## LiSi2P3 (space group #44)
rev-vdW-DF2 results
theoretical minimum vertical band gap: 0.307 eV

## NaGaSeTe (space group #24)
MN12-SX results
theoretical minimum vertical band gap: 2.560 eV

## CsH2I (space group #59)
PBEsol0 results
theoretical minimum vertical band gap: 6.085 eV

## Cs2PoBrCl5 (space group I4mm), +3% biaxial strain in the (100) plane
DD-r²SCANH results
theoretical minimum vertical band gap: 5.534 eV

## cubic BAs (space group #216), under +1.8% shear between [110] and [001]
M05-2X results
theoretical minimum vertical band gap: 6.050 eV
measured: unstrained BAs (zinc blende, F-43m): smallest direct gap = 4.12 eV (300 K, spectroscopic ellipsometry)

## CsKSe6At2 (space group #146)
PBEsol results
theoretical minimum vertical band gap: 1.207 eV

## Rb3SbSe4 (space group I-43m)
PBEsol results
theoretical minimum vertical band gap: 1.522 eV

## YSc2In3S6 (space group C2/m), on the lattice of YSc2In3Se6
HSE06 results
theoretical minimum vertical band gap: 1.860 eV

## MgZn5Te6 (magnesium zinc telluride) (space group #156), (10-10) biaxial strain, ε = -1.6%
TPSSh results
theoretical minimum vertical band gap: 2.122 eV

## CaPbF6 (calcium lead fluoride) (space group #225), at 4 GPa
HSE06 results
theoretical minimum vertical band gap: 6.362 eV

## KLiTe (potassium lithium telluride) (space group #187)
HSE06 results
theoretical minimum vertical band gap: 2.973 eV

## SrCu2O2 (strontium copper oxide) (space group #141), uniaxial strain ∥ [001]: -2%
B1WC results
theoretical minimum vertical band gap: 3.141 eV
measured: unstrained SrCu2O2 (tetragonal, I41/amd): optical gap = 3.3 eV (direct, approximate)

## Cd2Sn2S3Se (space group #160), cell parameters taken from Pb2Sn2S3Se
TPSSh results
theoretical minimum vertical band gap: 0.899 eV

## ZrTiGeS6 (space group P3m1)
MGGAC results
theoretical minimum vertical band gap: 1.041 eV

## double perovskite Ba2ScSbO6, cell parameters taken from Ba2GaSbO6
mBJ results
theoretical minimum vertical band gap: 4.958 eV
measured: unstrained Ba2ScSbO6 (Fm-3m): band gap = 4.2 eV (powder, diffuse reflectance)

## Mg2Bi3As (magnesium bismuth arsenide) (space group #5), cell parameters taken from Mg2Sb3As
OFR2 results
remark: doubtful: the gap is so narrow that the bands may be crossed or inverted
theoretical minimum vertical band gap: 0.311 eV

## ferroselite (FeSe2), under biaxial strain of +3% in the (010) plane, other dimensions fixed
PBEsol results
theoretical minimum vertical band gap: 0.756 eV

## ZnS (zinc sulfide) (space group #87)
RS-DDH+SOC results
theoretical minimum vertical band gap: 3.789 eV
measured: ZnS (β, zincblende, F-43m): band gap = 3.84 eV

## ScAlN2 (space group R3m), +3% biaxial strain in the (0001) plane
DD-RSH-CAM results
theoretical minimum vertical band gap: 4.681 eV

## B3 BeTe, ε = +1.5% along [001], all other strain components zero
N12-SX results
theoretical minimum vertical band gap: 4.405 eV
measured: unstrained BeTe (F-43m): smallest direct gap = 4.2 eV

## Sn5SSe3Te (space group R3m), +0.75% uniaxial strain along [0001]
HSE06 results
theoretical minimum vertical band gap: 0.362 eV
strain-induced change in total energy: 0.155 meV/atom
σ (uniaxial, tension positive): 0.200 GPa

## zinc-blende BP (space group F-43m)
PBE0 results
theoretical minimum vertical band gap: 5.067 eV
measured: BP (F-43m): smallest direct gap = 4.25 eV (film, photo- and electroreflectance)

## Mg3ZnO4 (magnesium zinc oxide) (space group #123), uniaxial strain ∥ [100]: -3%
B1WC results
theoretical minimum vertical band gap: 5.084 eV

## rutile-type ZrO2 (space group #136)
MS2 results
theoretical minimum vertical band gap: 3.911 eV
measured: ZrO2 (monoclinic, P21/c): smallest direct gap = 5.3 eV (electron energy loss spectroscopy)